DFT results

rock-salt TiN [Fm-3m], +1% biaxial strain in the (111) plane / r2SCAN meta-GGA / lattice constant a 4.252 Å / density 5.348 g/cm³ / mean distance to the nearest neighbour 2.126 Å / shortest distance from N to its first shell of neighbours 2.126 Å / longest distance from N to its first shell of neighbours 2.126 Å / strain normal to the (111) plane -0.643 %; vs expt.: unstrained TiN (face-centred cubic, Fm-3m): density = 5.43 g/cm³; unstrained TiN (fcc rocksalt, Fm-3m): a = 4.242 Å (ceramic, X-ray diffraction)
Hf2SnS4Se2 [Cm] / r2SCAN+D3(BJ) / lattice constant a 13.79 Å / lattice constant b 3.677 Å / lattice constant c 8.813 Å / density 5.873 g/cm³ / mean distance to the nearest neighbour 2.550 Å / β of the conventional cell 105.4 °
NbIr5 [Cmmm] / r2SCAN meta-GGA / lattice constant a 3.883 Å / lattice constant b 11.64 Å / lattice constant c 3.891 Å / density 19.90 g/cm³ / mean distance to the nearest neighbour 2.710 Å
Ni2Ge [P63/mmc] / r2SCAN meta-GGA / lattice constant a 3.980 Å / lattice constant c 5.031 Å / density 9.144 g/cm³ / mean distance to the nearest neighbour 2.370 Å / shortest distance from Ge to its first shell of neighbours 2.298 Å / longest distance from Ge to its first shell of neighbours 2.620 Å; vs expt.: a = 3.95, c = 5.04 Å (NiAs type)
tetragonal Mg₂Ni [#140] / r2SCAN meta-GGA / lattice constant a 6.176 Å / lattice constant c 5.287 Å / density 3.535 g/cm³ / mean distance to the nearest neighbour 2.632 Å; vs expt.: Mg2Ni (Mg2Ni type, P6222): density = 3.46 g/cm³
Hg2Zn3S2Te3 [R3m] / r2SCAN meta-GGA / lattice constant a 4.259 Å / lattice constant c 52.46 Å / density 6.313 g/cm³ / mean distance to the nearest neighbour 2.531 Å
rhombohedral MgBi₂Te₄ [#166] / HSE06+D3 / lattice constant a 4.334 Å / lattice constant c 41.39 Å / density 7.050 g/cm³ / mean distance to the nearest neighbour 3.001 Å
27R-silicon carbide, +1.5% uniaxial strain parallel to [1-100] / HSE06 hybrid DFT / lattice constant a 3.106 Å / lattice constant c 67.79 Å / density 3.204 g/cm³ / mean distance to the nearest neighbour 1.886 Å / shortest distance from Si to its first shell of neighbours 1.885 Å / longest distance from Si to its first shell of neighbours 1.899 Å; vs expt.: unstrained SiC (27R, R3m): a = 3.08, c = 68 Å, density = 3.21 g/cm³
rhombohedral KAlSbH [#160] / r2SCAN meta-GGA / lattice constant a 4.359 Å / lattice constant c 19.06 Å / density 3.000 g/cm³ / mean distance to the nearest neighbour 2.191 Å / mean distance from Al to its nearest neighbour 1.656 Å
tetragonal BeAg₂GeS₄ [#82] / r2SCAN meta-GGA / lattice constant a 5.667 Å / lattice constant c 9.842 Å / density 4.472 g/cm³ / mean distance to the nearest neighbour 2.241 Å
tetragonal Mg₄ZnS₄Te [#82] / r2SCAN meta-GGA / lattice constant a 9.100 Å / lattice constant c 5.755 Å / density 2.916 g/cm³ / mean distance to the nearest neighbour 2.439 Å
trigonal YScAu₂Ge₂ [#156], +0.8% biaxial strain parallel to (0001) / r2SCAN meta-GGA / lattice constant a 4.409 Å / lattice constant c 7.109 Å / density 9.338 g/cm³ / mean distance to the nearest neighbour 2.722 Å / shortest distance from Sc to its first shell of neighbours 2.873 Å / longest distance from Sc to its first shell of neighbours 3.562 Å
orthorhombic ordered Al₀.₈Ga₀.₂N [#71], -2.4% biaxial strain parallel to (001) / r2SCAN meta-GGA / lattice constant a 2.813 Å / lattice constant b 3.978 Å / lattice constant c 14.54 Å / density 5.056 g/cm³ / mean distance to the nearest neighbour 1.989 Å / shortest distance from Ga to its first shell of neighbours 1.989 Å
monoclinic stannous chloride [#11] / r2SCAN meta-GGA / lattice constant a 5.735 Å / lattice constant b 4.172 Å / lattice constant c 8.240 Å / density 3.441 g/cm³ / mean distance to the nearest neighbour 2.636 Å / mean distance from Sn to its 7 nearest neighbours 3.018 Å; vs expt.: SnCl2 (Pnma): density = 3.951 g/cm³
tetragonal Sc₂Zr₂FeRuCo₂ [#107] / r2SCAN meta-GGA / lattice constant a 4.492 Å / lattice constant c 12.55 Å / density 7.174 g/cm³ / mean distance to the nearest neighbour 2.724 Å / shortest distance from Sc to its first shell of neighbours 2.748 Å / longest distance from Sc to its first shell of neighbours 3.176 Å
tetragonal NbMoN [#129], -2% biaxial strain parallel to (001) / r2SCAN meta-GGA / lattice constant a 3.029 Å / lattice constant c 7.906 Å / density 9.288 g/cm³ / mean distance to the nearest neighbour 2.166 Å / shortest distance from N to its first shell of neighbours 2.162 Å / longest distance from N to its first shell of neighbours 2.303 Å; vs expt.: unstrained NbMoN (P4/nmm): a = 3.095, c = 7.799 Å